wurtzite-stannite Cu₂CdSiS₄, chlorine-on-sulfur substitution (Cl_{S}) (site 1 of 3), 1 of 16 replaced; PBEsol; computed maximum bandgap in the neighbourhood of the Fermi energy 0.876 eV; computed E_LUMO − E_HOMO 0.000 eV [experimental value: undoped Cu2CdSiS4 (orthorhombic, Pmn21): band gap = 2.45 eV]
Al6PAs5 (space group Cm), neutral Al-on-As antisite (site 2 of 3), 36-atom cell, from the pure elements; LDA (remark: doubtful: it includes the strain energy of another functional's geometry); E_f 3.72 eV
Pd₅Sn (space group R32, no. 155), lithium-on-palladium substitution (Li_{Pd}) (next to 10 Pd and 2 Sn), 1 of 20 replaced; r2SCAN+SOC (remark: doubtful: it includes the strain energy of another functional's geometry); energy of substitution -0.71 eV
Au₄Ag₂Sn₃ (space group C2/m, no. 12); r2SCAN; density of states N(E) averaged over approximately EF ± 0.4 eV 0.299 states/eV per atom
Rb₂Co₂NiS₄ (110) (space group Fmmm, no. 69), film thickness 9.8 Å; PBEsol; computed Eg 0.00 eV
Ba₂CrNbO₆ (space group Fm3̄m, no. 225); PBEsol+U (remark: not the ground state); volume 13.0 Å3/atom
Zr5Al3 (space group I4/mcm); MACE-MPA-0 (machine-learned potential); ΔEf -0.38 eV/atom [experimental value: formation enthalpy = -384 kJ/mol (Knudsen effusion)]
Ca₃AuIn₃Ge₂ (101̄0) (space group P6̄2m, no. 189), film thickness 19.0 Å; vdW-DF2 (remark: doubtful: it includes the strain energy of another functional's geometry); E_surf 0.53 J m-2
ZrSiP₂ (space group Pm, no. 6); HSE06; ΔEf -0.87 eV/atom
Cs2TcBr4I2 (space group I4/mmm), (100) surface, 11.7 Å film; r2SCAN; density of states N(E) averaged over approximately EF ± 0.2 eV 1.576 states/eV per atom
Cs2Zn3Cd5P2As4 (space group Fmm2); WC (remark: doubtful: it includes the strain energy of another functional's geometry); enthalpy of mixing ΔH_mix from the P4/mmm end members CsZn₄PAs₂ and CsCd₄PAs₂ 24.11 meV/atom
Ga₃Fe₅N (space group I4mm, no. 107); PBEsol (remark: doubtful: the cell and its end members may not have kept one structure); enthalpy of mixing ΔH_mix from the I4/mmm end members Fe₈N and Ga₈N -188.9 meV/atom
SrMg₂Rh (112̄0) (space group R3m, no. 160), film thickness 4.6 Å; HSE06; computed Eg 0.00 eV
AlB2-type scandium diboride (space group P6/mmm, no. 191), potassium-on-scandium substitution (K_{Sc}), 1 of 8 replaced; r2SCAN; a-axis lattice constant 3.160 angstrom; lattice parameter c 3.640 angstrom; mean dopant-site bond length (CN = 12) 2.671 angstrom; relative change in mean atomic volume 4.421 %
In5NAs4 (space group I-4), neutral As interstitial, 30-atom cell; r2SCAN; computed E_LUMO − E_HOMO 0.000 eV
Zr4NbC5 (space group I4/mmm), W substituting for Nb, 1 in 5; PBEsol; density of states N(E) averaged over approximately EF ± 0.4 eV 0.243 states/eV per atom
In₄B₄P₂Sb₅As (space group Fmm2, no. 42); LDA (remark: doubtful: it includes the strain energy of another functional's geometry); ΔEf 0.27 eV/atom
Sn₃O₄ (tritin tetroxide) (space group P2₁/c, no. 14); LDA; ΔEf -1.72 eV/atom
beta-tellurium trioxide, yttrium-on-tellurium substitution (Y_{Te}), 1 of 8 replaced; PET-OMat-S (machine-learned potential); energy of substitution -1.86 eV
MgPtIn4 (space group I4/mcm), Ni substituting for Pt, 1 in 4; HSE06; density of states N(E) averaged over approximately EF ± 0.4 eV 0.333 states/eV per atom
CuCrO2 (space group Cmcm), Pb substituting for Cu, 1 in 8; PBEsol; energy of substitution 1.00 eV
HfMo₃ (space group Immm, no. 71); PBEsol; bulk modulus K 222 GPa
RuO₂ (ruthenium dioxide) (space group P4₂/mnm, no. 136), bromine-on-oxygen substitution (Br_{O}), 1 of 16 replaced; r2SCAN; a-axis lattice constant 4.583 angstrom; lattice parameter c 3.141 angstrom; mean dopant-site bond length (CN = 3) 2.295 angstrom; relative change in mean atomic volume 5.702 %
CaCu₃Sn₄O₁₂ (space group Im3̄, no. 204), neutral missing copper atom (v_{Cu}), calculated in a cell of 40 atoms; HSE06; computed E_LUMO − E_HOMO 1.544 eV; total spin magnetic moment of the cell 3 Bohr magnetons; largest local magnetic moment (spin contribution) 0.752 Bohr magnetons